Within DFT (r2SCAN), a C dopant on a N site (C(N)) (site 2 of 4) in TaNb4V2N7 (P-6m2) (14.3% C doping) is found to have a lattice constant a of 2.912 Å, a lattice constant c of 19.66 Å, a mean distance from the doped site to its 6 nearest neighbours of 2.210 Å and a change in volume per atom of 0.796 %.
Within DFT (r2SCAN), a Cu dopant on a Rh site (CuRh) in LaRhNiAl2 (Cmme) (1/6 substitution) is found to have a lattice constant a of 6.005 Å, a lattice constant b of 6.069 Å, a lattice constant c of 9.940 Å, a mean distance from the doped site to its 4 nearest neighbours of 2.475 Å and a change in volume per atom of -0.247 %.
Within DFT (r2SCAN), a Mn dopant on a Fe site (MnFe) in D019 Fe3Ga (1/18 substitution) (remark: doubtful: the cells may differ in a second way, such as a distortion that only some of them made, so their differences needn't come from the stated change) is found to have a lattice constant a of 5.168 Å, a lattice constant c of 4.230 Å, a mean distance from the doped site to its 12 nearest neighbours of 2.611 Å and a change in volume per atom of 1.104 %.
TaCu3Zn2 (P4/mmm) was studied in DFT (r2SCAN), where its lattice constant a equals 2.821 Å and its lattice constant c equals 9.972 Å.
Within DFT (r2SCAN), an Ir dopant on an Ag site (IrAg) in silver sesquioxide (Fdd2) (1/12 substitution) is found to have a lattice constant a of 10.77 Å, a lattice constant b of 13.17 Å, a lattice constant c of 3.498 Å, a mean distance from the doped site to its 4 nearest neighbours of 1.884 Å and a change in volume per atom of -1.121 %.
Within DFT (r2SCAN), a S dopant on an O site (SO) (next to 2 Ta) in Ba3Ta2TiO9 (P-3m1) (1/27 substitution) is found to have a lattice constant a of 5.787 Å, a lattice constant c of 7.113 Å, a mean distance from the doped site to its 2 nearest neighbours of 2.338 Å and a change in volume per atom of 2.603 %.
Within hybrid DFT (HSE06), a vanadium dopant on a Sc site (site 1 of 2) in Y3ScO6 (R-3) (1/4 substitution) is found to have a lattice constant a of 9.424 Å, a lattice constant c of 10.83 Å, a mean distance from the doped site to its 6 nearest neighbours of 2.037 Å and a change in volume per atom of -1.054 %.
Within r2SCAN+D3(BJ), Bi substituting for Se (next to 3 Zr) in HfZrS2Se2 (P2/m) (1 in 8) is found to have a lattice constant a of 6.435 Å, a lattice constant b of 3.680 Å, a lattice constant c of 12.43 Å, a mean distance from the doped site to its 3 nearest neighbours of 3.035 Å and a change in volume per atom of 1.837 %.
Ag2CdGeS4 (Pna2_1) was studied in DFT (r2SCAN), where its lattice constant a equals 13.82 Å, its lattice constant b equals 8.041 Å and its lattice constant c equals 6.637 Å. Experimentally, it has a = 13.742, b = 8.037, c = 6.591 Å (single crystal, single-crystal X-ray diffraction, on the paper's own axes).
ZrNb3C2N2 (P4/mmm) was studied in DFT (r2SCAN), where its lattice constant a equals 3.167 Å, its lattice constant c equals 9.055 Å, its density equals 7.717 g/cm³, its mean distance to the nearest neighbour equals 2.222 Å and its shortest distance between two atoms equals 2.198 Å.
A S dopant on a Se site (SSe) in magnesium indium selenide (I-42m) (5% S doping) was studied in hybrid DFT (HSE06), where its lattice constant a equals 5.809 Å, its lattice constant c equals 11.92 Å, its mean distance from the doped site to its 3 nearest neighbours equals 2.483 Å and its change in volume per atom equals -0.559 %.
WMo3S4Se4 (P-6m2) was studied in HSE06+D3, where its lattice constant a equals 3.199 Å and its lattice constant c equals 25.57 Å.
A Sc dopant on a Zr site (ScZr) in Ti2ZrMoC4 (R3m) (1/4 substitution) was studied in DFT (r2SCAN), where its lattice constant a equals 3.120 Å, its lattice constant c equals 30.77 Å, its mean distance from the doped site to its 6 nearest neighbours equals 2.285 Å and its change in volume per atom equals -0.500 %.
Within DFT (r2SCAN), Ta substituting for Mo (8-fold site) in Nb3WMo4 (P4/mmm) (12.5% Ta) is found to have a lattice constant a of 3.207 Å, a lattice constant c of 12.90 Å, a mean distance from the doped site to its 8 nearest neighbours of 2.811 Å and a change in volume per atom of 0.838 %.
Within DFT (r2SCAN), a Nb dopant on a Hf site (NbHf) in Y2HfO5 (C2/c) (1/4 substitution) is found to have a lattice constant a of 11.78 Å, a lattice constant b of 5.471 Å, a lattice constant c of 7.637 Å, a mean distance from the doped site to its 6 nearest neighbours of 2.080 Å and a change in volume per atom of -0.407 %.
Within DFT (r2SCAN), Cr5Al8 (R3m) (remark: doubtful) is found to have a lattice constant a of 13.00 Å and a lattice constant c of 7.903 Å. In the lab, it shows a = 12.7, c = 7.9 Å (D8_10 (Cr5Al8 type), hexagonal setting).
Within DFT (r2SCAN), a Pb dopant on a Sn site (PbSn) in CaPd2Sn (P6_3/mmc) (1/8 substitution) is found to have a lattice constant a of 4.582 Å, a lattice constant c of 9.186 Å, a mean distance from the doped site to its 6 nearest neighbours of 2.776 Å and a change in volume per atom of 0.114 %.
A P dopant on a Se site (PSe) in Ge4SeTe3 (Cm) (1/4 substitution) was studied in DFT (r2SCAN), where its lattice constant a equals 7.705 Å, its lattice constant b equals 4.066 Å, its lattice constant c equals 13.89 Å, its mean distance from the doped site to its 6 nearest neighbours equals 2.750 Å and its change in volume per atom equals -1.938 %.
Within DFT (r2SCAN), a Sn dopant on a Ge site (SnGe) (4-fold site) in MnCo4Ge6 (I-42m) (1/18 substitution) is found to have a lattice constant a of 6.134 Å, a lattice constant c of 8.567 Å, a mean distance from the doped site to its 4 nearest neighbours of 2.429 Å and a change in volume per atom of 1.667 %.
An Ir dopant on a Hf site (IrHf) in Co2HfSi2 (I4/mmm) (1/5 substitution) was studied in DFT (r2SCAN), where its lattice constant a equals 3.700 Å, its lattice constant c equals 9.585 Å, its mean distance from the doped site to its 16 nearest neighbours equals 2.987 Å and its change in volume per atom equals 0.397 %.
Within hybrid DFT (HSE06), a Sr dopant on a Ba site (SrBa) in double perovskite Ba2UZnO6 (1/8 substitution) is found to have a lattice constant a of 8.372 Å, a mean distance from the doped site to its 12 nearest neighbours of 2.928 Å and a change in volume per atom of -0.672 %.
Within DFT (PBEsol), a Pd dopant on a Ni site (PdNi) (site 1 of 4) in IrPt4Ni7 (P-3m1) (14.3% Pd doping) is found to have a lattice constant a of 2.662 Å, a lattice constant c of 25.14 Å, a mean distance from the doped site to its 12 nearest neighbours of 2.735 Å and a change in volume per atom of 2.477 %.
A S dopant on an O site (SO) in rhombohedral yttrium oxide chloride (1/8 substitution) was studied in HSE06+D3, where its lattice constant a equals 3.870 Å, its lattice constant c equals 28.37 Å, its mean distance from the doped site to its 4 nearest neighbours equals 2.500 Å and its change in volume per atom equals 5.048 %.
Ti2CrIr (Fm-3m) was studied in DFT (PBEsol), where its lattice constant a equals 6.062 Å.